Computed values

Crystal; Symmetry; Method; Remark; Calculated Eg [eV]; measured
NaLiSc2Hf4S12; Cm; DFT-HSE06; -; 2.25; -
monoclinic Ge₃F₈; P2₁/c; evGW0; -; 8.16; -
Al4SiC4; P63mc; HSE06 with spin-orbit coupling; -; 1.04; band gap = 2.5 eV (hexagonal wurtzite-type Al4SiC4, phase modulated spectroscopic ellipsometry)
orthorhombic Mg₂Zn₃O₅; Pna2₁; DFT-HSE06; -; 3.58; Zn0.6Mg0.4O (alloy, wurtzite, P63mc): optical gap = 4.35 eV (film, 298 K, direct-gap plot, excitonic edge, barrier layer, optical transmittance)
rhombohedral KPb₁₂MoS₁₄; R3̄; DFT-r2SCAN; -; 0.77; -
triclinic Ba₂SrTi₃O₉; P1̄; DFT-HSE06; -; 5.73; -
Ag2VO2(AsO4); P-1; DFT-HSE06; -; 2.89; -
BeGaAlSbAsTe; P3m1; r2SCAN+rVV10; -; 0.91; -
monoclinic BaSr₅O₆; C2/m; DFT-HSE06; -; 4.44; -
rhombohedral SrLa₂O₄; R3̄m; DFT-HSE06; -; 5.20; -
MgSi2B12; Cm; DFT-HSE06; -; 1.59; -
monoclinic Mg₁₁RuW₁₂O₄₈; P2; r2SCANh; -; 0.83; -
hexagonal Fe₃AlTe₂; P6₃/mmc; DFT-r2SCAN; -; 0.00; -
Mg16IrAs7N24; Pm; r2SCANh; -; 1.86; -
Y6VO12; R-3; DFT-r2SCAN; -; 0.00; -
Ca2PtTiO6; P21/c; DFT-HSE06; -; 2.69; -
orthorhombic Mg₄(CN₂)N₂; Pnma; DFT-HSE06; -; 3.28; -
rhombohedral KNdS₂; R3̄m; r2SCAN+rVV10; 4f levels left out; 2.53; -
tetragonal CsAl₃Sb₂Te₂; I4̄m2; HSE06+D3; -; 1.78; -
orthorhombic CaNi₁₄FeO₁₆; Cmmm; r2SCAN+U; -; 2.06; -
cubic Ba₄Sr₅B₆N₁₂; P4̄3m; DD-r2SCANH with spin-orbit coupling; -; 3.99; -
B3 MgS; -; HSE06 with spin-orbit coupling; -; 4.50; -
hexagonal CrTaN₂; P6₃/mmc; DFT-r2SCAN; -; 0.00; -
orthorhombic Lu₂Cr₂WO₁₂; Fddd; DFT-HSE06; -; 3.74; -